When TaNbMo₂ (P2/m) is calculated with DFT-LDA, the volume is 15.9 Å^3/atom. When Heusler MnNi₂Ge is calculated with PET-OMat-S (machine-learned potential), the volume is 12.1 Å^3/atom. When AlLuO₃ (P3m1) is calculated with GGA-PBEsol, the volume is 11.7 Å^3/atom. When rock-salt RbCl (Fm-3m) is calculated with SCAN, the volume is 35.5 Å^3/atom. In experiments on RbCl (Fm-3m), the volume is 35.60 Å³/atom (diffraction).